First-principles data

At the HSEsol level, antifluorite magnesium plumbide shows a C33 of 82.3 GPa, a C44 of 35.4 GPa and a C66 of 35.4 GPa. Experimentally, Mg2Pb (Fm-3m) has a C44 of 30.9 GPa.
At the AM05 level, triclinic CuWO4 [P-1] shows a m_spin(Cu) of 0.51 μB. As measured, it has an ordered moment of 0.67 μB (for Cu).
At the DFT-HSE06 level, zirconium dodecaboride (ZrB12) [Fm-3m] shows a C33 of 460 GPa, a C44 of 271 GPa and a C66 of 271 GPa. When it is measured, the C44 is 265 GPa (low-temperature measurement).
According to r2SCAN0, Cu2CoSnS4 [I-42m] has a formation enthalpy of -0.68 eV atom⁻¹.
At the PBE0 level, chalcopyrite AgFeSe2 [I-42d] (on the r2SCAN structure) shows a calculated smallest valence-to-conduction band separation at the same k-point of 2.49 eV.
At the optB86b-vdW level, orthorhombic calcium chloride [Pnnm] shows a lattice constant a of 6.162 Å, a unit cell dimension b of 6.463 Å and a c-axis length of 4.121 Å. When it is measured, a = 6.261, b = 6.429, c = 4.167 Å (298 K, X-ray powder diffraction, on the paper's own axes).
According to revPBE, A15 trivanadium silicide [Pm-3n] has a m_spin(V) of 0.00 μB.
At the revPBE level, rock-salt cerium nitride shows a magnetization M of 0.21 Bohr magnetons per atom.
At the BEEF-vdW level, orthorhombic cobalt monophosphide shows a formation enthalpy of -0.50 eV atom⁻¹. In experiments on it, the formation enthalpy is -34 kcal/mol (298 K).
According to vdW-DF2, TbScO3 [Pnma] (remark: 4f levels left out) has a calculated smallest valence-to-conduction band separation at the same k-point of 4.34 eV. When TbScO3 (Pnma) is measured, the optical gap is 5.61 eV (extrapolated as a direct edge, at an unstated temperature, by spectroscopic ellipsometry, on a film).
At the vdW-DF2 level, Heusler Ni2ZrAl shows a formation enthalpy of -0.62 eV atom⁻¹.
At the B3LYP level, cubic sodium sulfide shows a calculated smallest valence-to-conduction band separation at the same k-point of 3.87 eV.
According to r2SCAN0, NiAs-type AuSn has a formation enthalpy of -0.07 eV atom⁻¹. In experiments on it, the formation enthalpy is -30.5 kJ/mol (hexagonal, 298 K).
At the r2SCAN+rVV10 level, antiperovskite tetrairon nitride shows a lattice constant a of 3.781 Å. In experiments on Fe4N (Pm-3m), a = 3.78 Å (γ', N-poor limit, 5.29 mass% N).
According to r2SCAN+rVV10, corrected for spin-orbit coupling, M'-YTaO4 [P2/c] has a formation enthalpy of -3.62 eV atom⁻¹. As measured, it has a formation enthalpy of -2067 kJ/mol (M' monoclinic, powder, 298 K, oxide melt solution calorimetry with literature oxide enthalpies).
At the rev-vdW-DF2 level, orthorhombic germanium disulfide [Fdd2] shows a formation enthalpy of -0.33 eV atom⁻¹. In the lab, GeS2 (P21/c) shows a formation enthalpy of -125 kJ/mol (at 298 K, by fluorine bomb calorimetry).
According to HSEsol, CuAl2-type dimanganese boride has a m_spin(Mn) of 3.43 μB and a m_spin(B) of 0.37 μB.
According to B3LYP, thiospinel CuRh2S4 has a Θ_D of 224 K.
According to revTPSS, CePt2 [Fd-3m] has a m_spin(Ce) of 0.79 μB.
According to revPBE+D3, La2O2(SO4) [C2/c] has a lattice constant a of 14.378 Å, a unit cell dimension b of 4.294 Å, a c-axis length of 8.401 Å and a β of 107.14 °. In the lab, La2O2(SO4) (C2/c) shows a = 14.349, b = 4.285, c = 8.386 Å (powder, neutron and X-ray diffraction, on the paper's own axes).
According to vdW-DF3-opt2, matlockite-type BaClF [P4/nmm] has a volume per atom of 22.9 Å³/atom. In experiments on it, the volume is 23.25 Å³/atom (diffraction).
At the DFT-r2SCAN level, scheelite strontium tungstate [I41/a] shows a calculated band gap of 4.97 eV.
At the revPBE+D3 level, α-antimony tetroxide shows a volume per atom of 13.1 Å³/atom. Experiment gives it a volume of 12.83 Å³/atom (diffraction).
According to G0W0@PBE, SrBi2O6 [P-31m] (on the r2SCAN structure) has a calculated smallest valence-to-conduction band separation at the same k-point of 3.07 eV.